First-principles data

* ZnO (zinc monoxide) (R3m): GGA-PBEsol volume 11.8 Å³ per atom; vs expt.: ZnO (P63mc): volume 11.90 Å³/atom (293 K, diffraction)
* MgZnS2 (I-42d), +2% uniaxial strain along [110]: HSE volume 21.4 Å³ per atom
* In3GaTe2Se2 (Cm): HSE06+D3(BJ) volume 30.0 Å³ per atom
* Hf2ZnGa3 (R-3m): GGA-PBEsol volume 16.1 Å³ per atom
* Ru$_{4}$Al$_{3}$Sn (Pmmm): HSE volume 13.9 Å³ per atom
* KSrCO$_{3}$F (P$\bar{6}$m2), ε$_{biax}$ = -3% in the (0001) plane: DFT-LDA volume 14.1 Å³ per atom; vs expt.: unstrained KSrCO3F (P-6m2): volume 16.07 Å³/atom (293 K, diffraction)
* K$_{2}$FeGeTe$_{4}$ (I$\bar{4}$2m): r²SCAN+rVV10 volume 31.7 Å³ per atom
* FeAl$_{2}$Si (P6$_{3}$/mmc): GGA-PBEsol volume 13.1 Å³ per atom
* AgB (I4/mmm): HSE volume 14.3 Å³ per atom
* GaAlP$_{2}$ (I$\bar{4}$2d): B1WC volume 20.1 Å³ per atom
* CrGe$_{4}$ (Im$\bar{3}$m): r²SCAN volume 18.4 Å³ per atom
* GaB$_{3}$As$_{3}$Sb (P3m1): BLYP volume 18.2 Å³ per atom
* SnSi$_{3}$O$_{8}$ (C2/m): LAK volume 8.9 Å³ per atom
* In$_{2}$CF$_{2}$ (P$\bar{3}$m1): r²SCAN volume 13.1 Å³ per atom
* NbWMo$_{2}$Se$_{8}$ (Pmm2): HSE06+D3(BJ) volume 19.2 Å³ per atom
* Al$_{6}$P$_{5}$As (C222), +2.4% [010] uniaxial strain: GGA-PBEsol volume 21.1 Å³ per atom